{"compound": "BaMg2Bi2", "space_group": "P-3m1", "method": "r2SCAN", "volume [Å³ per atom]": 34, "experiment": "volume 33.63 Å³/atom (diffraction)"}
{"compound": "Ni2HfO4", "space_group": "Fd-3m", "method": "r2SCAN+U", "volume [Å³ per atom]": 11}
{"compound": "anti-CdI2-type Ti2O", "space_group": "P-3m1", "method": "r2SCAN", "volume [Å³ per atom]": 12}
{"compound": "half-Heusler TiRhSb", "space_group": "F-43m", "method": "r2SCAN", "volume [Å³ per atom]": 19}